Calculated properties

| Crystal | Symmetry | System | experiment | Theory | Result |
|---|---|---|---|---|---|
| rhombohedral PbGa2CdO6 | R-3, no. 148 | at 3 GPa | - | r2SCAN | lattice constant a 5.294 Å; lattice constant c 16.05 Å; density 7.097 g/cm³; mean distance to the nearest neighbour 1.996 Å; mean distance from the Cd site to its 6 nearest neighbours 2.303 Å |
| hexagonal HfSeTe | P-6m2, no. 187 | - | - | rev-vdW-DF2 | lattice constant a 3.744 Å; lattice constant c 13.50 Å; density 7.806 g/cm³; mean distance to the nearest neighbour 2.799 Å; shortest distance from Hf to its first shell of neighbours 2.722 Å; longest distance from Hf to its first shell of neighbours 2.876 Å |
| orthorhombic NiPdGe2 | Pmn2_1, no. 31 | +2% strain applied along the [001] axis | - | PBEsol | lattice constant a 3.478 Å; lattice constant b 5.522 Å; lattice constant c 6.099 Å; density 8.799 g/cm³; mean distance to the nearest neighbour 2.412 Å; shortest distance from Pd to its first shell of neighbours 2.401 Å |
| tetragonal Al4Ni9Cr3 | P4/mmm, no. 123 | - | - | PBE | lattice constant a 5.459 Å; lattice constant c 6.390 Å |
| Cu2ZnSnS4 | I-4 | - | a = 5.424, c = 10.861 Å (kesterite), density 4.49 g/cm³ (tetragonal) | PBEsol | lattice constant a 5.376 Å; lattice constant c 10.76 Å; density 4.692 g/cm³; mean distance to the nearest neighbour 2.302 Å; shortest distance from Sn to its first shell of neighbours 2.443 Å; longest distance from Sn to its first shell of neighbours 2.443 Å |
| Sn3PO4F3 | R3 | -0.5% biaxial strain in the (0001) plane | unstrained Sn3PO4F3 (R3): a = 11.87, c = 4.69 Å (diffraction) | PBE | lattice constant a 12.26 Å; lattice constant c 4.733 Å; density 4.107 g/cm³; mean distance to the nearest neighbour 1.862 Å; shortest distance from F to its first shell of neighbours 2.116 Å; longest distance from F to its first shell of neighbours 2.321 Å |
| monoclinic Si7C6Ge | Cm, no. 8 | - | - | r2SCAN | lattice constant a 10.89 Å; lattice constant b 3.200 Å; lattice constant c 9.777 Å; density 3.347 g/cm³; mean distance to the nearest neighbour 1.855 Å; β of the conventional cell 96.50 ° |
| monoclinic PdCo3 | C2/m, no. 12 | ferromagnetic | - | PBEsol | lattice constant a 8.369 Å; lattice constant b 2.563 Å; lattice constant c 4.400 Å; density 10.16 g/cm³; mean distance to the nearest neighbour 2.454 Å; β of the conventional cell 101.1 ° |
| tetragonal Hf2SrCaO6 | P4/mmm, no. 123 | - | - | PBEsol | lattice constant a 5.769 Å; lattice constant c 4.079 Å; density 7.104 g/cm³; mean distance to the nearest neighbour 2.208 Å |
| hexagonal PtIr3Cu6 | P-6m2, no. 187 | at 2 GPa | - | PBEsol | lattice constant a 2.643 Å; lattice constant c 21.17 Å; density 14.95 g/cm³; mean distance to the nearest neighbour 2.558 Å; shortest distance from Cu to its first shell of neighbours 2.510 Å; longest distance from Cu to its first shell of neighbours 2.643 Å |
| tetragonal Ti3ZnLa2O10 | I-4m2, no. 119 | - | - | PBE | lattice constant a 3.841 Å; lattice constant c 27.41 Å; density 5.313 g/cm³; mean distance to the nearest neighbour 1.990 Å |
| hexagonal Al10Co3Rh | P6_3/mmc, no. 194 | - | - | PBE | lattice constant a 7.788 Å; lattice constant c 7.635 Å |
| orthorhombic W2Ta2HfC5 | Imm2, no. 44 | +1.2% strain applied along the [010] axis | - | r2SCAN | lattice constant a 3.140 Å; lattice constant b 4.512 Å; lattice constant c 15.71 Å; density 14.45 g/cm³; mean distance to the nearest neighbour 2.206 Å; shortest distance from W to its first shell of neighbours 2.187 Å |
| CoNiF4 | P21/c | -2.25% uniaxial strain along [010] | - | PBEsol | lattice constant a 5.631 Å; lattice constant b 4.537 Å; lattice constant c 5.640 Å; density 4.858 g/cm³; mean distance to the nearest neighbour 1.982 Å; shortest distance from Ni to its first shell of neighbours 1.988 Å |
| orthorhombic MoTiW2Se8 | Pmm2, no. 25 | (010) plane strained biaxially by +1% | - | r2SCAN+D3(BJ) | lattice constant a 3.362 Å; lattice constant b 12.84 Å; lattice constant c 5.871 Å; density 7.491 g/cm³; mean distance to the nearest neighbour 2.536 Å; shortest distance from W to its first shell of neighbours 2.528 Å |
| TiVO4 | Cmmm | -1.6% biaxial strain in the (100) plane | - | PBEsol | lattice constant a 6.478 Å; lattice constant b 6.397 Å; lattice constant c 2.829 Å; density 4.613 g/cm³; mean distance to the nearest neighbour 1.903 Å; shortest distance from V to its first shell of neighbours 1.884 Å |
| orthorhombic NbHf2TaGe4 | Pmmm, no. 47 | (001) plane strained biaxially by +2.4% | - | PBEsol | lattice constant a 3.838 Å; lattice constant b 4.940 Å; lattice constant c 7.479 Å; density 10.79 g/cm³; mean distance to the nearest neighbour 2.664 Å; shortest distance from Ge to its first shell of neighbours 2.647 Å |
| hexagonal LaCl3 | P63/m | - | a = 7.48, c = 4.36 Å (hexagonal), density 3.8 g/cm³ | PBE | lattice constant a 7.592 Å; lattice constant c 4.372 Å; density 3.732 g/cm³; mean distance to the nearest neighbour 2.957 Å; shortest distance from Cl to its first shell of neighbours 2.957 Å; longest distance from Cl to its first shell of neighbours 3.477 Å |
| TiHfS2Se2 | - | isolated sheet | - | PBE | lattice constant a 3.601 Å; lattice constant b 6.230 Å; mean distance to the nearest neighbour 2.509 Å; height between the outermost atoms 3.028 Å; shortest distance from Se to its first shell of neighbours 2.575 Å; longest distance from Se to its first shell of neighbours 2.684 Å |
| rhombohedral PbB2GeO6 | R-3, no. 148 | - | - | PBEsol | lattice constant a 4.806 Å; lattice constant c 16.55 Å; density 5.982 g/cm³; mean distance to the nearest neighbour 1.550 Å; shortest distance from B to its first shell of neighbours 1.381 Å; longest distance from B to its first shell of neighbours 1.381 Å |
| trigonal WNbSSe3 | P3m1, no. 156 | (0001) plane strained biaxially by -1% | - | r2SCAN+D3(BJ) | lattice constant a 3.314 Å; lattice constant c 12.78 Å; density 7.457 g/cm³; mean distance to the nearest neighbour 2.513 Å; shortest distance from Nb to its first shell of neighbours 2.450 Å; longest distance from Nb to its first shell of neighbours 2.581 Å |
| SrGeO3 | R32 | - | SrGeO3 (triclinic, P-1): density 4.47 g/cm³ (direct density measurement) | PBE | lattice constant a 5.758 Å; lattice constant c 13.77 Å; density 5.249 g/cm³; mean distance to the nearest neighbour 2.053 Å; shortest distance from O to its first shell of neighbours 1.958 Å; longest distance from O to its first shell of neighbours 2.034 Å |
| CdZn3O4 | Amm2 | +4.5% biaxial strain in the (001) plane | - | PBE | lattice constant a 3.497 Å; lattice constant b 7.052 Å; lattice constant c 8.855 Å; density 5.666 g/cm³; mean distance to the nearest neighbour 2.037 Å; shortest distance from Zn to its first shell of neighbours 1.992 Å |
| hexagonal Nb5N6 | P6_3/mcm, no. 193 | - | a = 5.193, c = 10.38 Å (diffraction) | PBE | lattice constant a 5.225 Å; lattice constant c 10.40 Å; density 7.408 g/cm³; mean distance to the nearest neighbour 2.156 Å |
| MgZnO2 | R-3m | -1% biaxial strain in the (0001) plane | - | PBE | lattice constant a 3.011 Å; lattice constant c 14.90 Å; density 5.182 g/cm³; mean distance to the nearest neighbour 2.124 Å; shortest distance from Mg to its first shell of neighbours 2.111 Å; longest distance from Mg to its first shell of neighbours 2.111 Å |
| VHfSSe3 | P3m1 | - | - | PBE+D3(BJ) | lattice constant a 3.523 Å; lattice constant c 11.71 Å; density 6.572 g/cm³; mean distance to the nearest neighbour 2.536 Å; shortest distance from Hf to its first shell of neighbours 2.509 Å; longest distance from Hf to its first shell of neighbours 2.643 Å |
| tetragonal Pt6GeSi | P4/mmm, no. 123 | at 1.5 GPa | - | PBEsol | lattice constant a 3.885 Å; lattice constant c 7.769 Å; density 18.01 g/cm³; mean distance to the nearest neighbour 2.721 Å; mean distance from the Si site to its 12 nearest neighbours 2.724 Å |
| WTi3O8 | P2/m | - | - | PBEsol | lattice constant a 4.675 Å; lattice constant b 2.904 Å; lattice constant c 9.340 Å; density 5.965 g/cm³; mean distance to the nearest neighbour 1.940 Å; β of the conventional cell 90.90 ° |
| trigonal Sn3TiS4Se4 | P3m1, no. 156 | -2% strain applied along the [0001] axis | - | PBE+D3(BJ) | lattice constant a 3.688 Å; lattice constant c 23.14 Å; density 5.169 g/cm³; mean distance to the nearest neighbour 2.599 Å; shortest distance from Sn to its first shell of neighbours 2.581 Å; longest distance from Sn to its first shell of neighbours 2.687 Å |
| ScAlN2 | P4/mmm | +1% biaxial strain in the (110) plane | - | PBE | lattice constant a 3.068 Å; lattice constant c 4.395 Å; density 4.012 g/cm³; mean distance to the nearest neighbour 2.152 Å; shortest distance from N to its first shell of neighbours 2.152 Å; longest distance from N to its first shell of neighbours 2.198 Å |
| monoclinic GaRu2P | P2_1, no. 4 | -1% strain applied along the [001] axis | - | PBEsol | lattice constant a 4.735 Å; lattice constant b 4.779 Å; lattice constant c 4.756 Å; density 9.370 g/cm³; mean distance to the nearest neighbour 2.337 Å; shortest distance from Ru to its first shell of neighbours 2.295 Å |
| orthorhombic VTiGe4 | F222, no. 22 | (001) plane strained biaxially by -2.4% | - | PBEsol | lattice constant a 4.787 Å; lattice constant b 8.215 Å; lattice constant c 8.761 Å; density 7.507 g/cm³; mean distance to the nearest neighbour 2.586 Å; shortest distance from V to its first shell of neighbours 2.592 Å |